Calculated properties

- Pb2TiCrO6 (P4/mmm): PBE+U magnetic moment 0.21 μ_B/atom
- CoPtNi2Al4 (I4/mmm), -0.5% biaxial strain in the (001) plane: GGA-PBE magnetic moment 0.12 μ_B/atom
- LiLaVAs2 (lithium lanthanum vanadium arsenide) (Pmmm): DFT-LDA magnetic moment 0.34 μ_B/atom
- CaMnPb2 (I4/mmm): GGA-PBEsol (remark: not the ground state) magnetic moment 0.95 μ_B/atom
- manganese(II) sulfide (MnS) (P63/mmc), shear strain of +2.25% between the [1-100] and [0001] directions: GGA-PBEsol magnetic moment 0.00 μ_B/atom
- Gd2O2Se (I4/mmm), on the lattice of Gd2O2Te: GGA-PBEsol magnetic moment 2.80 μ_B/atom
- BaCaRu2O6 (barium calcium ruthenium oxide) (I-42m), cell parameters taken from SrCaRu2O6: GGA-PBEsol magnetic moment 0.30 μ_B/atom
- Fe2Ru3Ni3 (Pmmm), +2.4% uniaxial strain along [010], other dimensions held: GGA-PBE magnetic moment 0.81 μ_B/atom
- orthorhombic MnNiSi: GGA-PBE magnetic moment 0.94 μ_B/atom; vs measured: net moment = 0.873 μB/atom
- TiTaCo8Cu2 intermetallic (R3m), -1% strain applied along the [0001] axis: GGA-PBE (remark: doubtful) magnetic moment 0.50 μ_B/atom
- VPtTe4 (C2/m), -1.5% uniaxial strain along [001]: PBE+D3(BJ) magnetic moment 0.25 μ_B/atom
- GdYNi2P8 (gadolinium yttrium nickel phosphide) (I4/mmm): PBE+U magnetic moment 0.62 μ_B/atom
- Cs2RbV2F9 (cesium rubidium vanadium fluoride) (P63/mmc): r²SCAN magnetic moment 0.29 μ_B/atom
- FeCoNi intermetallic (I4mm), biaxially strained by -1% in the (100) plane: GGA-PBE magnetic moment 1.63 μ_B/atom; vs measured: unstrained Fe0.333Co0.333Ni0.333 (alloy, Fm-3m): saturation moment per atom = 1.702 μB (5 K, SQUID magnetometry)
- Ag2Ni3VO8 (Cc): r²SCAN magnetic moment 0.00 μ_B/atom
- CFTSe (Cu2FeSnSe4) (Fmm2): PW91 magnetic moment 0.00 μ_B/atom